Simulation summary

DFT (r2SCAN) predicts that In4Al3As2P5 (R3m) (remark: without LO-TO splitting) has an ω$_{max}$(Γ) of 451 cm^-1. DFT (r2SCAN) gives titanium dioxide(B) (C2/m) (+1.5% uniaxial strain along [001], other dimensions held) (remark: without LO-TO splitting) an ω$_{max}$(Γ) of 830 cm^-1. In experiments on TiO2 (C2/m), the highest zone-centre phonon is 857 cm⁻¹ (nanostructure, Raman spectroscopy). DFT (PBEsol) predicts that V3Mo (Fm-3m) (remark: without LO-TO splitting) has an ω$_{max}$(Γ) of 288 cm^-1. DFT (r2SCAN) gives TaW$_{2}$ (Cmcm) (remark: without LO-TO splitting) an ω$_{max}$(Γ) of 213 cm^-1. DFT (PBEsol) predicts that indium vanadate (Cmcm) (-0.8% uniaxial strain along [100]) (remark: without LO-TO splitting) has an ω$_{max}$(Γ) of 929 cm^-1. Experimentally, unstrained InVO4 (Cmcm) has a highest zone-centre phonon of 918 cm⁻¹ (Raman). DFT (r2SCAN) gives In2Ga5P6Sb (R3m) (remark: without LO-TO splitting) an ω$_{max}$(Γ) of 379 cm^-1. MACE-MPA-0 (machine-learned potential) predicts that HfSc$_{2}$Ru$_{3}$ (P4/mmm) (remark: without LO-TO splitting) has an ω$_{max}$(Γ) of 274 cm^-1. PET-OMat-S (machine-learned potential) predicts that hcp Ag (P63/mmc) (+1% biaxial strain in the (11-20) plane) (remark: without LO-TO splitting) has an ω$_{max}$(Γ) of 147 cm^-1.